Compound	Space group	Case	Functional	Remark	Result	expt.
tetragonal Mg2SeTe(110) surface	I-42d	d_slab = 8.8 Å	MS-B86bl	-	electron affinity 2.81 eV	-
monoclinic HfZr2TiS8	Pm	2D sheet, 2 ML	rVV10	-	hole mass (harmonic mean over directions) 0.254 m_e	-
scheelite-type ScVO4	-	-	PET-OMat-S (machine-learned potential)	-	volume 10.8 Å³/atom	ScVO4 (I41/amd): volume = 11.72 Å³/atom (diffraction)
Ti4N	Pm-3m	-	rev-vdW-DF2	-	density of states within about 0.4 eV of the Fermi level 0.999 states/eV per atom	-
monoclinic ZrTiSb2	P21	-	r²SCAN+SOC	-	volume 21.3 Å³/atom	-
cubic Mg2HfO4	Fd-3m	neutral hafnium monovacancy, 28-atom supercell, referenced to the pure elements	LDA	doubtful: it includes the strain energy of another functional's geometry	formation energy 14.53 eV	-
Nb2AgF12	P-1	sheet, 1 layer	r²SCAN-L	doubtful: it includes the strain energy of another functional's geometry	formation energy -2.79 eV/atom	-
orthorhombic Y2Rh2Zn(010) surface	Immm	d_slab = 8.7 Å	r²SCAN+D3(BJ)	-	surface energy 1.80 J/m2	-
monoclinic GaAl2Te3	C2/m	2D sheet, 1 ML	r²SCAN+rVV10	-	electron affinity 3.20 eV	-
monoclinic BaMnAs2O8(100) surface	C2/m	d_slab = 8.1 Å	PBEsol+U	not the ground state	electron affinity 6.32 eV	-
trigonal Hf3TiBi2P2	P3m1	-	r²SCAN+SOC	-	density of states within about 0.4 eV of the Fermi level 0.326 states/eV per atom	-
monoclinic Sr4Pb4SiGe3	Pm	-	MACE-MPA-0 (machine-learned potential)	-	volume 29.6 Å³/atom	-